{"compound": "Fe5Co4Ni", "space_group": "R-3m, no. 166", "system": "biaxially strained by +2.25% in the (0001) plane", "method": "EAM (force field)", "average volume per atom [Å³ per atom]": 11.8}
{"compound": "TiOS", "space_group": "P-4m2, no. 115", "method": "DFT-LDA", "average volume per atom [Å³ per atom]": 16.4}
{"compound": "Ta2W3N5", "space_group": "P-6m2", "method": "PET-OMat-S (machine-learned potential)", "average volume per atom [Å³ per atom]": 10.6}
{"compound": "ordered Y3Sc0.5In0.5N4", "space_group": "P2/m, no. 10", "method": "DFT (PBE)", "enthalpy of formation [eV/atom]": -1.47}
{"compound": "SnZrGe2O8", "space_group": "Pmm2, no. 25", "method": "PBE+D3(BJ)", "m_e* [m_e]": 0.23}
{"compound": "CuGaSeTe", "space_group": "Cc", "system": "+1% biaxial strain in the (100) plane", "method": "DFT (PBE)", "strain energy E_s [meV per atom]": 1.639, "average of the two in-plane principal stresses (tension taken as positive) [GPa]": 1.059}
{"compound": "YLaCo2Si2", "space_group": "P4mm, no. 99", "system": "under an applied pressure of 4 GPa", "method": "DFT (PBEsol)", "electronic density of states near the Fermi level (within about 0.2 eV) [states/eV per atom]": 0.769}
{"compound": "CdZnSSe", "space_group": "P3m1", "system": "+1.5% biaxial strain in the (11-20) plane", "method": "DFT-LDA", "hole effective mass (harmonic mean over directions) [m_e]": 0.260, "strain energy E_s [meV per atom]": 3.209, "average of the two in-plane principal stresses (tension taken as positive) [GPa]": 1.635}
{"compound": "Se", "space_group": "P3121, no. 152", "system": "biaxially strained by -2% in the (0001) plane", "method": "PBE+D3(BJ)", "strain component in the direction normal to (0001) [%]": 1.160}
{"compound": "ordered Hf0.25Ti0.75Se1.5S0.5", "system": "2D sheet, keeping the HfSn3Se6S2 lattice", "method": "DFT-LDA", "calculated lowest direct bandgap [eV]": 0.194}
{"compound": "RbScMnF6", "space_group": "Imma, no. 74", "method": "PBE+U", "lattice parameter a [Å]": 7.606, "lattice parameter b [Å]": 7.819, "cell parameter along the c axis [Å]": 11.04}
{"compound": "zinc-blende BP", "space_group": "F-43m, no. 216", "method": "rev-vdW-DF2", "average volume per atom [Å³ per atom]": 11.7, "experiment": "volume 11.77 Å³/atom (diffraction)"}
{"compound": "WVS2Se2", "space_group": "P-6m2, no. 187", "system": "-2% strain applied along the [1-100] axis", "method": "PBE+D3(BJ)", "average volume per atom [Å³ per atom]": 17.9}
{"compound": "TiTa2AlC2", "space_group": "P3m1", "system": "+3.38% shear strain between [11-20] and [0001]", "method": "LAK", "electronic density of states near the Fermi level (within about 0.4 eV) [states/eV per atom]": 0.310}
{"compound": "Pb3HfTi2O9", "space_group": "Cmm2, no. 35", "method": "DFT (PBEsol)", "calculated lowest direct bandgap [eV]": 2.501}
{"compound": "cubic LaAlO3", "system": "+0.8% strain applied along the [111] axis", "method": "HSE06@PBE", "calculated band gap [eV]": 5.13, "experiment": "unstrained LaAlO3 (R-3c): band gap 5.6 eV (single crystal, optical measurement)"}
{"compound": "HfMoSi", "space_group": "Pnma, no. 62", "method": "DFT (PBEsol)", "electronic density of states near the Fermi level (within about 0.4 eV) [states/eV per atom]": 0.433}
{"compound": "L12 Pt3Ag", "system": "biaxially strained by +1% in the (110) plane", "method": "DFT-LDA", "calculated band gap [eV]": 0.00}
{"compound": "Ga4N2PAs", "space_group": "P3m1, no. 156", "system": "+1.5% strain applied along the [0001] axis", "method": "MACE-MPA-0 (machine-learned potential)", "strain energy E_s [meV per atom]": 1.467, "uniaxial stress σ (positive in tension) [GPa]": 1.870}
{"compound": "Co2Pd", "space_group": "P-3m1", "system": "-1% biaxial strain in the (0001) plane", "method": "MACE-MPA-0 (machine-learned potential)", "remark": "without LO-TO splitting", "maximum zone-center phonon frequency (no LO-TO splitting) [cm⁻¹]": 254}
{"compound": "ε-Ti2N", "space_group": "P42/mnm, no. 136", "system": "biaxially strained by -0.8% in the (001) plane", "method": "DFT-LDA", "electronic density of states near the Fermi level (within about 0.2 eV) [states/eV per atom]": 0.478, "strain energy E_s [meV per atom]": 2.528, "average of the two in-plane principal stresses (tension taken as positive) [GPa]": -4.088}
{"compound": "ZrSi5C2Ge4", "space_group": "Cm, no. 8", "method": "r2SCAN meta-GGA", "crystal density [g cm⁻³]": 4.152, "avg. NN distance r_NN [Å]": 2.127, "lattice parameter a [Å]": 16.18, "lattice parameter b [Å]": 3.733, "cell parameter along the c axis [Å]": 7.457, "conventional unit cell angle β [deg]": 104.1}
{"compound": "CsKMnF6", "space_group": "F-43m, no. 216", "system": "keeping the CsRbMnF6 lattice", "method": "r2SCAN meta-GGA", "magnetic moment per atom [μB/atom]": 0.33}
{"compound": "ordered Ba0.5Sr0.5Hf0.5Ti0.5O3", "space_group": "Pmmm, no. 47", "system": "biaxially strained by +2% in the (100) plane", "method": "DFT (PBE)", "calculated lowest direct bandgap [eV]": 2.442}